Computed values

When zirconium nitride fluoride (R-3m) is calculated with HSE06, the computed band gap is 3.42 eV. We ran our DFT code (PBEsol) on Si: silicon with 1 B and 1 P added, and 4 Si removed, structure d7d55f and found that its energy from the start is -0.57 eV. When intermetallic Gd2MgNi2 (P4/mbm) is calculated with r2SCAN, the size of the spin polarisation at Fermi level is 23 %. We ran our DFT code (LDA, charged gate) on CN|Si1Ge1|Br at −1.5% strain with 20×10¹² electrons per cm² and found that its Stark shift of the gap is -68 meV and its capacitance-equivalent thickness is 1.67 nm. We ran vdW-DF3-opt2 on Ta2ThO4N2 (C2/m) and found that its formation energy is -2.74 eV per atom. We ran r2SCAN on a lutetium oxysulphide(10-10) slab (P63/mmc) (a different cut) (remark: may be polar) and found that its surface energy is 2.06 J/m². We ran VASP (PBE, rigid bands) on CH3|Ge2Si2|CH3 with 5.5×10¹² electrons per cm² and found that its Stark shift of the gap is 123 meV. We ran a fit to the RPA's screening (on r²SCAN's bands) on ilmenite-type MgNaCl3 and found that its inverse range of the screening is 1.28 Å⁻¹. When scandium(III) fluoride (Pm-3m) is calculated with r2SCAN, the bulk modulus is 99 GPa. In experiments on it, the bulk modulus is 61 GPa (290 K, neutron powder diffraction). We ran r2SCAN on the (10-10) surface of Ta6N2H (P-31m) and found that its surface energy is 2.62 J/m². We ran r2SCAN on USiAs (P21/m) and found that its largest atomic moment is 1.85 μB, its magnetisation is 0.00 T, its size of the spin polarisation at Fermi level is 0.0 % and its lead of parallel spins over the best other order is -35 meV per magnetic atom. We ran our DFT code (PBEsol) on Ge: germanium with 2 O added and 1 Ge removed, in charge state −2, structure 118656 and found that its energy from the start is -0.13 eV. When PdGaCl5 (Pnna) is calculated with r2SCAN, the volume is 27.6 Å³ per atom. When GaTi2C MAX phase is calculated with PBEsol, the formation energy is -0.82 eV per atom. We ran our DFT code (rVV10) on SiGeO4 of ATO topology with 1 –NH– bridging units and found that its stiffness under even strain is 20.0 GPa, its static permittivity is 4.54 and its density is 2.67 g/cm³. We ran r2SCAN on strontium rhodium boride (SrRh2B2) (Fddd) and found that its computed band gap is 0.00 eV. When copper(II) sulphide (P-3m1) is calculated with r2SCAN, the density is 4.54 g/cm³, the energy above competing phases is 116 meV/atom, the cohesive energy is 3.60 eV/atom and the states at Fermi level is 0.65 per eV per atom. Measurements on CuS (P63/mmc) find a density of 4.6 g/cm³ (288 to 298 K) and a cohesive energy of 670.2 kJ/mol, or 3.473 eV per atom (298 K). We ran r2SCAN on intermetallic TaIr3Sn5 (P3m1) and found that its net magnetic moment is 0.00 μB per atom. We ran r²SCAN+rVV10 on the (10-11) facet of lithium magnesium iodide (LiMgI3) (P-31m) (remark: perhaps lowered by a distortion) and found that its surface energy is 0.07 J/m². When a D022 Ni3Mo(1 1 2) slab is calculated with PET-MAD, on structures that it relaxed and DFT didn't (remark: on (112), nearest to Mo), the energy of N2's fragments side by side by a learned potential, which relaxed the structures is -0.56 eV. We ran r²SCAN+U on MnBa2TeO6 (Fm-3m) and found that its volume is 13.9 Å³ per atom. In the lab, it shows a volume of 13.84 Å³/atom (100 K, diffraction). We ran r²SCAN+rVV10 on B2 lithium aluminide and found that its volume is 15.2 Å³ per atom. When LuGa3 (Pm-3m) is calculated with PBE, the net magnetic moment is 0.00 μB per atom. We ran r²SCAN+rVV10 on actinium indium telluride (AcInTe2) (Fm-3m) and found that its net magnetic moment is 0.00 μB per atom.